Computed values

| crystal | symmetry | experiment | theory | result |
|---|---|---|---|---|
| trigonal (NH4)6Sb4(SO4)3F12 | P3 | a = 17.104, c = 7.543 Å (trigonal, single crystal, 298 K, X-ray diffraction) | HSE06+D3 | cell parameter a 16.992 Å; lattice parameter c 7.475 Å |
| cubic rubidium borohydride | F-43m | - | PBE+D3 | cell parameter a 6.885 Å |
| Li2ZnSnSe4 | Pc | a = 6.685, b = 7.03 Å (single crystal, 296 K, single-crystal X-ray diffraction, on the paper's own axes) | PBE0 | cell parameter a 6.736 Å; b-axis lattice constant 7.076 Å; lattice parameter c 10.743 Å; interaxial angle β 128.80 degrees |
| C15 Laves phase CeIr2 | - | a = 7.571 Å (C15 Cu2Mg type) | revPBE | cell parameter a 7.653 Å |
| zincblende mercury telluride | - | a = 6.453 Å (zincblende, 300 K) | r2SCANh | cell parameter a 6.551 Å |
| Heusler Ni2TiGa | Fm-3m | a = 5.88 Å (diffraction) | vdW-DF-cx | cell parameter a 5.825 Å |
| rocksalt praseodymium arsenide | - | a = 6.01 Å (NaCl type, 298 K) | revPBE | cell parameter a 6.128 Å |
| FeB-type hafnium monosilicide | - | a = 6.889, b = 3.772, c = 5.223 Å (diffraction, on the paper's own axes) | HSEsol | cell parameter a 6.831 Å; b-axis lattice constant 3.752 Å; lattice parameter c 5.197 Å |
| rocksalt vanadium nitride | Fm-3m | a = 4.137 Å (fcc) | r2SCAN-L | cell parameter a 4.145 Å |
| tetragonal Li2EuGeS4 | I-42m | a = 6.545, c = 7.696 Å (tetragonal, 173 K) | r2SCAN+rVV10 | cell parameter a 6.515 Å; lattice parameter c 7.613 Å |
| orthorhombic Sm4GaSbS9 | Aea2 | a = 13.64, b = 13.983, c = 14.166 Å (293 K, diffraction, on the paper's own axes) | DFT (PBEsol) | cell parameter a 13.543 Å; b-axis lattice constant 13.826 Å; lattice parameter c 14.142 Å |
| cubic Co2MnSn | Fm-3m | a = 6 Å (L21, 298 K) | optB88-vdW | cell parameter a 5.977 Å |
| half-Heusler ErPdSb | - | a = 6.472 Å (single crystal, single-crystal X-ray diffraction) | LAK | cell parameter a 6.625 Å |
| antifluorite magnesium plumbide | - | a = 6.81 Å (cF12) | DFT (r2SCAN) | cell parameter a 6.828 Å |
| delta-cesium lead iodide | - | a = 10.45, b = 4.796, c = 17.76 Å (295 K, diffraction, on the paper's own axes) | BEEF-vdW | cell parameter a 10.969 Å; b-axis lattice constant 4.958 Å; lattice parameter c 18.447 Å |
| pyrite-type nickel disulfide | - | a = 5.676 Å (135 K, diffraction) | r2SCAN0 | cell parameter a 5.765 Å |
| monoclinic Li2ZrO3 | C2/c | a = 5.427, b = 9.031, c = 5.423 Å (powder X-ray diffraction, on the paper's own axes) | HSEsol | cell parameter a 5.321 Å; b-axis lattice constant 8.957 Å; lattice parameter c 5.354 Å; interaxial angle β 112.06 degrees |
| ilmenite iron(II) titanate | - | a = 5.088, c = 14.073 Å (ilmenite, 298 K) | revPBE | cell parameter a 5.109 Å; lattice parameter c 14.310 Å |
| D022 VNi3 | I4/mmm | a = 3.54, c = 7.22 Å (D0_22) | r2SCAN+D3 | cell parameter a 3.471 Å; lattice parameter c 7.093 Å |
| monoclinic molybdenum dioxide | P21/c | a = 5.61, b = 4.85, c = 5.62 Å (monoclinic MoO2, powder, P21/c setting, XRD Rietveld refinement, on the paper's own axes) | r2SCAN+D3 | cell parameter a 5.522 Å; b-axis lattice constant 4.865 Å; lattice parameter c 5.624 Å; interaxial angle β 120.21 degrees |
| orthorhombic Ba2BiFeS5 | Pnma | a = 12.121, b = 8.913, c = 8.837 Å (293 K, diffraction, on the paper's own axes) | B3LYP | cell parameter a 12.476 Å; b-axis lattice constant 9.020 Å; lattice parameter c 9.318 Å |
| inverse spinel cobalt gallate | Imma | - | rVV10 | cell parameter a 5.868 Å; b-axis lattice constant 6.032 Å; lattice parameter c 8.516 Å |
| CrB-type nickel monoboride | - | a = 2.93 Å (oC8, on the paper's own axes) | vdW-DF3-opt2 | cell parameter a 2.936 Å; b-axis lattice constant 7.332 Å; lattice parameter c 2.972 Å |
| forsterite (magnesium orthosilicate) | - | a = 10.213, b = 5.985, c = 4.752 Å (295 K, diffraction, on the paper's own axes) | r2SCAN+rVV10 | cell parameter a 10.144 Å; b-axis lattice constant 5.957 Å; lattice parameter c 4.745 Å |